GGA-PBEsol run on zirconium tantalum silicide (ZrTaSi2) (Pmmm) finished: volume = 16.4 Å³ per atom
r2SCAN+D3(BJ) run on ordered Hf0.5Zr0.25Ti0.25O2 (C222), biaxially strained by +1.2% in the (001) plane finished: mean electron effective mass = 0.99 electron masses
GGA-PBE run on InGa4As5 (R3m), +1.6% uniaxial strain along [1-100], other dimensions held finished: mean distance to the nearest neighbour = 2.510 Å, shortest distance from Ga to its first shell of neighbours = 2.487 Å, longest distance from Ga to its first shell of neighbours = 2.543 Å
rigid-ion Morse (force field) run on ordered Ge0.5Si0.5O2 (Cc), biaxially strained by +2% in the (100) plane finished: volume = 15.9 Å³ per atom
PBEsol+D3 run on sulfur (P3221), (0001)-plane biaxial strain: +1.5%, cell clamped out of plane finished: lowest optical phonon at the zone centre (negative if imaginary) = 29.79 cm⁻¹
PET-OMat-S (machine-learned potential) run on spinel magnesium chromite (remark: not the ground state) finished: volume = 10.9 Å³ per atom [experiment: volume = 10.33 Å³/atom (diffraction)]
GGA-PBEsol run on rock-salt tin monosulfide (remark: without LO-TO splitting) finished: highest zone-center phonon frequency = 39 cm⁻¹
GGA-PBE run on ordered In0.25Ga0.25Al0.5As0.5Sb0.5 (Fmm2) finished: volume = 28.2 Å³ per atom
SevenNet-0+D3(BJ) (machine-learned potential) run on TiSnS4 (P-3m1), -1.6% biaxial strain in the (0001) plane finished: energy relative to the unstrained cell = 5.230 meV/atom, mean in-plane stress, positive in tension = -2.667 GPa
GGA-PBEsol run on BaAl2HfO6 (R32) finished: lattice constant a = 5.340 Å, lattice constant c = 13.11 Å, density = 7.170 g/cm³, mean distance to the nearest neighbour = 1.993 Å
GGA-PBE run on intermetallic KRhIn (F-43m) finished: volume = 26.6 Å³ per atom
PW91 run on ordered Ga0.25Al0.75N (P3m1), biaxially strained by -1.5% in the (0001) plane finished: hole mass (harmonic mean over directions) = 0.656 m_e, energy relative to the unstrained cell = 6.909 meV/atom, mean in-plane stress, positive in tension = -6.856 GPa
GGA-PBEsol run on intermetallic MnMg (Pm-3m) (remark: not the ground state; doubtful) finished: density of states within about 0.2 eV of the Fermi level = 0.829 states/eV per atom, mean Fermi velocity = 3.332 10⁵ m/s, spin polarisation near the Fermi level = -34.72 %
HSE06@PBE run on monoclinic NaOH (P21/m), +1.5% biaxial strain in the (010) plane finished: theoretical band gap = 4.73 eV
TPSS run on HCdSCl (P63mc) finished: theoretical band gap = 2.77 eV
MACE-MPA-0 (machine-learned potential) run on ordered BeZnS0.5Te1.5 (Cm), biaxially strained by +3% in the (001) plane finished: volume = 24.5 Å³ per atom
GGA-PBE run on ordered ZnS0.5Se0.5 (P-4m2), biaxially strained by -1.5% in the (110) plane (remark: without LO-TO splitting) finished: highest zone-center phonon frequency = 275 cm⁻¹
GGA-PBEsol run on zirconium diselenide, two-dimensional crystal, uniaxial ε = +2.4% along the shortest lattice translation finished: energy relative to the unstrained cell = 4.401 meV/atom, uniaxial stress, positive in tension = 1.463 N/m
r²SCAN run on iron cobalt nickel boride (FeCo2NiB4) (Pm) finished: theoretical band gap = 0.00 eV
SevenNet-0 (machine-learned potential) run on intermetallic Ni4MnFe3 (I4/mmm) finished: volume = 11.5 Å³ per atom
GGA-PBE run on Zr4MgAlC2 (P-6m2) finished: theoretical band gap = 0.00 eV
GGA-PBE run on calcium zirconium tin oxide (Ca2ZrSnO6) (Amm2) finished: formation energy = -2.64 eV per atom
revPBE run on SrNiOS (Pmmm) finished: formation energy = -1.17 eV per atom
GGA-PBEsol run on cubic BaTiO3 (Pm-3m), +1.5% uniaxial strain along [111] finished: theoretical band gap = 1.75 eV [experiment: unstrained BaTiO3 (Pm-3m): band gap = 3.41 eV (thermal gap from high-temperature equilibrium conductivity (above 600 C), conductivity minimum vs PO2)]